DFT results

DFT-r2SCAN gives MgZn2O3 [Imm2, orthorhombic] (pressurized to 20 GPa) a cell volume per atom of 10.6 Å^3/atom.

DFT-r2SCAN gives Pb4SSeTe2 [R3m, rhombohedral] a calculated minimum direct energy gap of 1.428 eV.

DFT (LDA) gives LaPb2NbO6 [Pmm2] an electron effective mass m* of 0.40 m_0.

DFT-PBEsol predicts that Mn2PtNi [Pmmm] (+0.5% biaxial strain in the (001) plane) (remark: doubtful) has a density of states within about 0.2 eV of the Fermi energy of 1.319 states/eV per atom and an average v_F of 2.163 10⁵ m/s.

DFT-PBE gives hexagonal close-packed platinum a cell volume per atom of 15.7 Å^3/atom. Measurements on Pt (Fm-3m) find a volume of 15.08 Å³/atom (diffraction).

DFT (LDA) predicts that TaPF [P3m1] (remark: doubtful: it includes the strain energy of another functional's geometry) has an enthalpy of formation of -1.10 eV per atom.

DFT-PBEsol predicts that BaSrF2I2 [R-3m, rhombohedral] has a cell volume per atom of 31.6 Å^3/atom.

HSE06@PBE gives sinoite (disilicon dinitride oxide) (biaxial ε_∥ = +1%, (100) plane) a calculated minimum direct energy gap of 6.404 eV.